* ScIrCoSn (F-43m): r²SCAN+rVV10 V/N 15.9 Å3/atom
* Cd<sub>2</sub>Zn<sub>2</sub>SeTe<sub>3</sub> (Fmm2), C2 ordering: r2SCAN meta-GGA V/N 30.2 Å3/atom
* MgCeRu<sub>2</sub>P<sub>2</sub> (P-3m1): DFT-LDA V/N 15.7 Å3/atom
* Ti2NbCu6Al3 (P4/mmm), -1.5% biaxial strain in the (001) plane: DFT (PBEsol) V/N 13.3 Å3/atom
* La2Pd2Cd (P4/mbm): r2SCAN meta-GGA V/N 24.8 Å3/atom
* CsRbLi2Br4 (Imm2): r2SCAN meta-GGA V/N 32.9 Å3/atom
* HfNi<sub>2</sub>Al<sub>5</sub> (I4/mmm): r2SCAN meta-GGA V/N 14.3 Å3/atom
* Mn3NP (Cmcm), no spin: HSE12 V/N 9.5 Å3/atom
* Ba2CaMoO6 (I4/m): PET-OMat-S (machine-learned potential) V/N 15.2 Å3/atom [experimental value: Ba2CaMoO6 (Fm-3m): volume = 14.71 Å³/atom (diffraction)]
* C<sub>10</sub>H<sub>6</sub>Se<sub>2</sub> (P-1), P = 1 GPa: r²SCAN+rVV10 V/N 10.8 Å3/atom [experimental value: C10H6Se2 (P-1) at ambient pressure: volume = 12.25 Å³/atom (298 K, diffraction)]
* Si<sub>3</sub>W<sub>2</sub>C<sub>2</sub>N<sub>3</sub> (R3m), P = 16 GPa: r2SCAN meta-GGA V/N 8.5 Å3/atom
* PbSi4C7 (Amm2): r²SCAN+rVV10 V/N 14.6 Å3/atom
* Co<sub>4</sub>Al<sub>3</sub>Si (P4/mmm), P = 10 GPa: DFT (PBEsol) V/N 10.6 Å3/atom
* Sn (Cmcm): GFN1-xTB (tight binding) V/N 37.2 Å3/atom [experimental value: Sn (I41/amd): volume = 27.06 Å³/atom (298 K, diffraction)]
* Ti<sub>4</sub>CoHg<sub>3</sub> (P4/mmm): HSE12 V/N 17.4 Å3/atom
* CsLi<sub>2</sub>Br<sub>3</sub> (P-4m2): SevenNet-0 (machine-learned potential) V/N 31.4 Å3/atom
* Sc<sub>4</sub>Bi<sub>3</sub>Se (Cmmm), P = 1.5 GPa: PET-OMAD-S (machine-learned potential) V/N 24.0 Å3/atom
* InAlB2N4 (I-42m): DFT (PBEsol) V/N 9.0 Å3/atom
* CuAlO<sub>2</sub> (I-42d): DFT-LDA V/N 10.5 Å3/atom [experimental value: CuAlO2 (R-3m): volume = 10.04 Å³/atom (diffraction)]
* C<sub>12</sub>H<sub>4</sub>I<sub>4</sub>O<sub>2</sub>S<sub>4</sub> (P-1): rVV10 V/N 16.7 Å3/atom [experimental value: volume = 17.76 Å³/atom (300 K, diffraction)]
* MgHgZn2S4 (I-42m): MACE-MPA-0 (machine-learned potential) V/N 22.5 Å3/atom
* Mn<sub>5</sub>HgS<sub>4</sub>Se<sub>2</sub> (P3m1): DFT (PBEsol) V/N 23.0 Å3/atom
* B<sub>4</sub>P<sub>3</sub>As (R3m): DFT-LDA V/N 11.8 Å3/atom
* Mg<sub>2</sub>Al<sub>2</sub>ZnS<sub>6</sub> (C2/m): DFT (PBEsol) V/N 17.5 Å3/atom
* Mo: PET-MAD-S 1.6 (machine-learned potential) V/N 15.8 Å3/atom [experimental value: volume = 15.59 Å³/atom (diffraction)]
* C<sub>12</sub>H<sub>6</sub>Se<sub>6</sub> (C2/c), P = 6 GPa: r²SCAN+D4 V/N 11.9 Å3/atom [experimental value: C12H6Se6 (C2/c) at ambient pressure: volume = 16.01 Å³/atom (295 K, diffraction)]
* CaCuFeGe2 (I-4m2), +2.4% biaxial strain in the (001) plane: r2SCAN meta-GGA (remark: not the ground state) V/N 17.8 Å3/atom
* In5AlP4As2 (P3m1): SevenNet-0+D3(BJ) (machine-learned potential) V/N 25.4 Å3/atom
* GeSiC (Ima2), at 3 GPa: PET-OMat-S (machine-learned potential) V/N 13.6 Å3/atom
* Nb<sub>2</sub>Ni (Fmmm): PET-OMat-S (machine-learned potential) V/N 15.7 Å3/atom
* TiS (P-6m2), at 8 GPa: DFT (PBEsol) V/N 13.6 Å3/atom [experimental value: TiS (R-3m) at ambient pressure: volume = 14.86 Å³/atom (diffraction)]
* MgSn<sub>2</sub>ZnTe<sub>4</sub> (Pmm2): HSE06 hybrid DFT V/N 35.7 Å3/atom